We ran HSE06 on MgTiN2 (I-42d) and found that its electron effective mass is 0.79 m_e.
We ran GGA-PBEsol on K2CdTiO4 (I-4) (+3.38% shear strain between [001] and [110]) and found that its electron effective mass is 0.67 m_e.
We ran AM05 on La2Ni3MnGa4 (P-4m2) and found that its magnetic moment is 0.27 μB/atom.
We ran SevenNet-l3i5 (machine-learned potential) on Cu3VS3Te (R3m) and found that its elastic constant C44 is 19.82 GPa, its Poisson's ratio (Hill average) is 0.311, its longitudinal speed of sound in a polycrystal is 3.798 km/s, its transverse speed of sound in a polycrystal is 1.989 km/s and its elastic Debye temperature is 238.8 K.
We ran MACE-MPA-0 (machine-learned potential) on KNp2Te6 (Immm) (+1% biaxial strain in the (001) plane) and found that its volume is 34.9 Å³/atom.
When La2Au2CuPt3 (Cm) (+2.4% biaxial strain in the (001) plane) is calculated with r²SCAN, the mean in-plane stress, positive in tension is 2.924 GPa.
When Mg3Hg3Se4Te2 (P3m1) is calculated with PET-OMAD-S+D3(BJ) (machine-learned potential), the elastic constant C44 is 9.57 GPa, the Poisson's ratio (Hill average) is 0.393, the longitudinal speed of sound in a polycrystal is 3.194 km/s, the transverse speed of sound in a polycrystal is 1.339 km/s and the elastic Debye temperature is 147.6 K.
We ran HSE03 on tellurium (Pm-3m) and found that its volume is 31.7 Å³/atom. In the lab, Te (P3121) shows a volume of 33.99 Å³/atom (diffraction).
We ran r²SCAN on AgPd3Au2Sn8 (Pm) and found that its calculated band gap is 0.00 eV.
We ran r2SCAN+D3(BJ) on SiP2O6F2 (P-3) (-0.75% biaxial strain in the (0001) plane) and found that its energy relative to the unstrained cell is 0.769 meV/atom and its mean in-plane stress, positive in tension is -1.102 GPa.
When In2AsAl2P5 (I-4m2) is calculated with GGA-PBEsol, the density of states within about 0.2 eV of the Fermi level is 0.107 states/eV per atom.
We ran HSE12s on Sr2Pd4ZnPb3 (P-4m2) (remark: without LO-TO splitting) and found that its highest zone-center phonon is 171 cm-1.
We ran GGA-PBEsol on Ba4Zn2Al (R-3m) and found that its formation energy is -0.07 eV/atom.
When NaNbWO6 (P-421m) (-1% biaxial strain in the (001) plane) is calculated with r²SCAN, the hole mass (harmonic mean over directions) is 3.023 m_e, the energy relative to the unstrained cell is 2.449 meV/atom and the mean in-plane stress, positive in tension is -2.810 GPa.
When TiNi2Si6 (P-3m1) (-1% biaxial strain in the (0001) plane) is calculated with LDA, the calculated band gap is 0.00 eV.
We ran GGA-PBEsol on a sheet of MgCl2 (+1% biaxial strain in its plane) and found that its lowest optical phonon at the zone centre (negative if imaginary) is 153.8 cm⁻¹.
When ScZrP2 (R-3m) (-1.2% uniaxial strain along [0001]) is calculated with SG4, the density of states within about 0.2 eV of the Fermi level is 0.369 states/eV per atom, the mean Fermi velocity is 6.370 10⁵ m/s, the energy relative to the unstrained cell is 1.070 meV/atom and the uniaxial stress, positive in tension is -1.536 GPa.
We ran r²SCAN on PbTaNbV2O11 (R3m) (-2% biaxial strain in the (0001) plane) and found that its lattice constant a is 5.455 Å, its lattice constant c is 27.75 Å, its density is 5.286 g/cm³, its mean distance to the nearest neighbour is 1.804 Å, its shortest distance from Ta to its first shell of neighbours is 1.917 Å and its longest distance from Ta to its first shell of neighbours is 2.008 Å.
We ran r²SCAN on CaAs2O4 (I4/mmm) (remark: doubtful: two programs disagree under PBEsol) and found that its calculated band gap is 1.55 eV.
We ran WC on HfMnRhNi (F-43m) and found that its magnetic moment is 1.07 μB/atom.
When FeMnPtAu5 (Pmm2) is calculated with r²SCAN, the formation energy is -0.08 eV/atom.
When Ca2IrAlO6 (C2/m) is calculated with r²SCAN, the formation energy is -2.49 eV/atom.
When Ni4InSn2Sb (I4/mmm) is calculated with LDA (remark: without LO-TO splitting), the highest zone-center phonon is 213 cm-1.
When double perovskite Ba2FeMoO6 (Fm-3m) is calculated with mBEEF, the density of states within about 0.2 eV of the Fermi level is 0.188 states/eV per atom, the spin polarisation near the Fermi level is -100 % and the largest spin moment on one atom is 3.900 μB. Experiment gives it an ordered moment of 4.1 μB (for Fe, 10 K, neutron powder diffraction).
When niobium diselenide (P6_3/mmc) (+3% uniaxial strain along [1-100], other dimensions held) is calculated with r2SCAN+D3(BJ), the calculated band gap is 0.00 eV. As measured, unstrained NbSe2 (trigonal prismatic polymorph) has a band gap of 0 eV (a metal, no gap).
We ran GGA-PBEsol on Ru6CoAu (Pm-3) and found that its reflectance at 589 nm is 71.30 %, its refractive index at 589 nm is 2.451, its refractive index at 193 nm is 0.897 and its extinction coefficient at 193 nm is 2.117.
We ran PBEsol+DMFT on orthorhombic chromium monoboride (+3% shear strain between [001] and [010]) and found that its largest lasting moment of a d shell in the paramagnet is 0.181 μB, its largest instantaneous moment of a d shell is 1.869 μB and its mass enhancement of the quasiparticles is 1.250.
When 2H-strontium nickelate is calculated with GGA-PBEsol, the calculated smallest direct gap is 1.254 eV.
When Rb2KAg3Sb2 (R-3m) (-1% biaxial strain in the (10-10) plane) is calculated with HSE06, the calculated smallest direct gap is 1.856 eV.
We ran r²SCAN on AgCuSnTe3 (P2_1/m) and found that its volume is 26.6 Å³/atom.
We ran r2SCAN+D3(BJ) on ordered Mo0.25W0.75S2 (Imm2) (-1.5% uniaxial strain along [100]) (remark: doubtful) and found that its electron effective mass is 0.57 m_e.
We ran MS-B86bl on In2B3N3P2 (I-4m2) and found that its density of states within about 0.2 eV of the Fermi level is 0.288 states/eV per atom.